orthorhombic Ir2NiTa [Cmcm] by r²SCAN => magnetic moment per atom 0.00 μB per atom
trigonal RbGeIO6 [P312] by r2SCAN+rVV10 => magnetic moment per atom 0.00 μB per atom
cubic RuNiK2O6 [Fm-3m] by r2SCAN+rVV10 => magnetic moment per atom 0.00 μB per atom
tetragonal Rh6Te [P4/mmm] by GGA-PBE => magnetic moment per atom 0.00 μB per atom
rhombohedral Mo2Rb3Cl9 [R3m] by GGA-PBE => magnetic moment per atom 0.43 μB per atom
NiMn3N antiperovskite by r2SCAN+rVV10 => magnetic moment per atom 0.00 μB per atom
SrCr2O4 [Pmmn] by r2SCAN+U => magnetic moment per atom 0.00 μB per atom
TlAl3Te5 [Cm] by r2SCAN+rVV10 => magnetic moment per atom 0.00 μB per atom
orthorhombic Sn2Rh2Sc [Pmmn] by r²SCAN => magnetic moment per atom 0.00 μB per atom
hexagonal Ga3CuRuLa [P-6m2] by r²SCAN => magnetic moment per atom 0.00 μB per atom
orthorhombic Ga5As3Te3 [Pmm2] by r2SCAN+rVV10 => magnetic moment per atom 0.00 μB per atom
trigonal AuLu2NaO4 [P-3m1] by r²SCAN => magnetic moment per atom 0.00 μB per atom
orthorhombic NaCl3 [P212121] by r²SCAN => magnetic moment per atom 0.00 μB per atom
M-type TaYbO4 by r²SCAN (remark: the magnetic order is undecided) => magnetic moment per atom 0.17 μB per atom; vs expt.: TaYbO4 (M' monoclinic, P2/c): saturation moment per atom 0.249 μB (powder, isothermal magnetization up to 14 T)
orthorhombic PtLaNa4Si3 [Pmmn] by r²SCAN => magnetic moment per atom 0.00 μB per atom
benitoite-type SnBaSi3O9 by r²SCAN => magnetic moment per atom 0.00 μB per atom
CsCdP [P4/nmm] by r2SCAN+rVV10 => magnetic moment per atom 0.00 μB per atom
CaCoGaSi [Cmcm] by r²SCAN => magnetic moment per atom 0.00 μB per atom
Sc2Pt3In [P-3m1] by r²SCAN => magnetic moment per atom 0.00 μB per atom
rhombohedral GaSr2AsO6 [R-3] by r²SCAN => magnetic moment per atom 0.00 μB per atom
tetragonal AlCdPd6 [P4/mmm] by r²SCAN => magnetic moment per atom 0.00 μB per atom
rhombohedral OsHf2Te2 [R-3m] by r²SCAN => magnetic moment per atom 0.00 μB per atom
orthorhombic MgBaF4 [Cmc21] by GGA-PBE => magnetic moment per atom 0.00 μB per atom
hexagonal ThPbF6 [P-6m2] by HSE => magnetic moment per atom 0.00 μB per atom
CrFeB8 [P21/c] by GGA-PBE => magnetic moment per atom 0.00 μB per atom
Y2Rh [I4/mcm] by r²SCAN => magnetic moment per atom 0.14 μB per atom
tetragonal VNbSr2O6 [I4/m] by r2SCAN+U => magnetic moment per atom 0.00 μB per atom
rhombohedral Fe2Co3LiO8 [R-3m] by r2SCAN+U => magnetic moment per atom 0.00 μB per atom
Lu10Mn12CuC18 [Cm] by r²SCAN (remark: the magnetic order is undecided) => magnetic moment per atom 0.06 μB per atom
tetragonal Ga2Mg2La [I4/mmm] by r²SCAN => magnetic moment per atom 0.00 μB per atom
trigonal Be2RbCl5 [P31m] by GGA-PBE => magnetic moment per atom 0.00 μB per atom
orthorhombic BiPdCa [Pnma] by GGA-PBE => magnetic moment per atom 0.00 μB per atom